DFT results

compound, space group, method, remark, B0 [GPa], experiment
ScAlGe, I4/mmm, PET-OMat-S (machine-learned potential), -, 84, -
zinc-blende CdSe, F-43m, PET-OMAD-S (machine-learned potential), -, 51, CdSe (P63mc): bulk modulus 53.4 GPa
LaGaAl, P6_3/mmc, DFT-r2SCAN, -, 69, -
ZnSiN2, I-42d, PET-MAD-S 1.6+D3(BJ) (machine-learned potential), -, 210, -
HgCd2STe2, C2, DFT-r2SCAN, -, 38, -
Ca3NF3, P21/m, PET-MAD-S 1.6 (machine-learned potential), -, 68, -
Ga2Al2Te3S3, Cm, MACE-MPA-0+D3(BJ) (machine-learned potential), -, 33, -
LaYO4, Cm, PET-OMat-S+D3(BJ) (machine-learned potential), -, 135, -
Nb5Ni, P4/mmm, DFT-HSE06, -, 187, -
Ti3LiAl2, Cmmm, PET-OMAD-S (machine-learned potential), -, 84, -
LiScCuAl, F-43m, MACE-MPA-0 (machine-learned potential), -, 74, -
Ti5WSb2, P-4m2, DFT-PBEsol, -, 151, -
YZrCu2In2, P-6m2, DFT-HSE06, -, 85, -
Sc3RuCu2, P4/mmm, PET-OMat-S (machine-learned potential), -, 100, -
CdSiF6, R-3, AM05, -, 24, -
BaGeTeO6, P-6c2, DFT-PBEsol, -, 101, -
ordered CSi1.5Ge2.5, R3m, DFT-PBEsol, -, 95, -
Bi4Se4IBr3, Cm, HSE06+D3(BJ), -, 25, -
NbVO5, P2_1/m, rVV10, -, 58, -
KLaO2, P6_3/mmc, DFT-HSE06, -, 70, -
TaTi3C4, Cmmm, PET-OMat-S (machine-learned potential), -, 265, -
ordered CuGaTe0.5S1.5, C2, DFT-PBEsol, -, 77, -
Tl3ClBr2, P-3m1, DFT (LDA), -, 29, -
MgAg2GeSe4, I-4, PET-MAD-S 1.6 (machine-learned potential), -, 47, -
Ti4N3, Cmmm, DFT-HSE06, -, 251, -
ordered HfGeSe0.5S0.5, P4mm, PET-OMAD-S (machine-learned potential), -, 123, -
Li2CdSiSe3Te, Cm, PET-OMat-S (machine-learned potential), -, 32, -
NaTlSe2, P-6m2, DFT-PBEsol, -, 28, -
SrCa2Au3, P4/mmm, DFT-PBEsol, -, 54, -
CdBe3Te4, Pmm2, DFT-PBEsol, -, 54, -
Sr2AuCoSi2, P-4m2, DFT-PBEsol, not the ground state, 28, -
AuCu4Sn, F-43m, PET-MAD-S 1.6 (machine-learned potential), -, 115, -